First-principles data

With PET-OMAD-S (machine-learned potential), we obtain for Cu₃Nb in P4/mmm (remark: without LO-TO splitting) an ω_max(Γ) of 239 cm^-1.

With PET-OMat-S (machine-learned potential), we obtain for C₂GeNb₄Si in P6̄m2 a C44 of 150.0 GPa, a VRH Poisson's ratio of 0.262, an isotropic aggregate VP of 6.878 km/s, an isotropic aggregate VS of 3.904 km/s and a Debye temperature from elastic constants of 531.7 K.

Calculations on HfN₂OZr in I4mm with PBEsol (remark: doubtful) yield a me* of 0.32 m₀.

Calculations on HfI₆Li₂ in R3̄ with rVV10 yield a calculated smallest direct gap of 1.987 eV.

Calculations on AlCo₂Ge₂ in P3̄m1 ((0001)-plane biaxial strain: -1%) with HSEsol+SOC yield a volume per atom of 12.5 Å^3/atom.

With SevenNet-0 (machine-learned potential), we obtain for ErZnAsO in R-3m (remark: without LO-TO splitting) an ω_max(Γ) of 414 cm^-1.

Calculations on Ca6Se3S2 in C2/m with LDA (remark: doubtful: it includes the strain energy of another functional's geometry) yield an energy of mixing ΔE_mix (reference states: Ca₆S₅ and Ca₆Se₅, both in space group C2/m) of 6.196 meV per atom.

With PBEsol, we obtain for Al₂GaN₃ in I4̄m2 ((001)-plane biaxial strain: -1%) a me* of 0.38 m₀.

With r²SCAN, we obtain for CsBr2 in C2/m a length of lattice vector a of 6.997 angstrom, a cell length b of 6.996 angstrom, a unit-cell parameter c of 11.62 angstrom, a mass density of 3.581 g/cm^3, a mean distance to the closest neighbouring atom of 3.017 angstrom and an angle between the a and c axes of the conventional cell of 107.4 degrees.

Calculations on Ni6Zn2C in Fm-3m with HSE06 yield a lowest zone-center optical phonon frequency (negative if imaginary) of 126.0 cm^-1.

With PET-OMat-S (machine-learned potential), we obtain for GeSi₃Sn₂ in I4̄m2 (remark: without LO-TO splitting) an ω_max(Γ) of 355 cm^-1.

Calculations on Ge₂Pd₅Si₃ in P4/mmm with rev-vdW-DF2 yield an electronic density of states near the Fermi level (within about 0.2 eV) of 0.443 states/eV per atom.

With LDA, we obtain for GaNaSn in P6₃/mmc a volume per atom of 25.6 Å^3/atom.

With PBEsol, we obtain for In2AlGaS4 in C2 a bulk modulus K of 9 GPa.

Calculations on AlCInSc₂ in P4/mmm with rMS-RPBEl yield an electronic density of states near the Fermi level (within about 0.2 eV) of 0.172 states/eV per atom.

With PBEsol+SOC, we obtain for B₂Cu₂Pr in Fmmm a calculated band gap of 0.00 eV.

Calculations on TlGa3Al2P6 in P3m1 with HSE06 yield a calculated band gap of 1.38 eV.

Calculations on L10 FeNi in P4/mmm (-3% axial strain in the [100] direction) with TPSS yield a magnetic moment of 1.59 μB per atom. Experimentally, unstrained FeNi (alloy, Fm-3m) has a saturation moment per atom of 1.64 μB (magnetic induction).

Calculations on Ca2RhCuGa in Imm2 (at 1 GPa) with HISS yield a volume per atom of 20.7 Å^3/atom.

With PBEsol, we obtain for InLaSnZn in Pmmm a bulk modulus K of 61 GPa.

With HSE06+BSE, we obtain for CaO₂ in C2/c a binding energy of the lowest zero-momentum exciton of 3.076 eV, an excitation energy of the lowest-lying bright excitonic state of 4.867 eV and an index of refraction at 589 nm (excitons included) of 1.849. Experimentally, CaO2 (tetragonal, I4/mmm) has a refractive index of 1.895 (at 589 nm).

With HSE06, we obtain for MgPb₄S₄Se in R3̄m a calculated smallest direct gap of 1.033 eV.

With DD-r2SCANH, we obtain for AsLi₂Mg₂Sb in P4mm a calculated smallest direct gap of 1.683 eV.

With mBEEF, we obtain for Ga₂LaSc in P4/mmm a volume per atom of 22.3 Å^3/atom.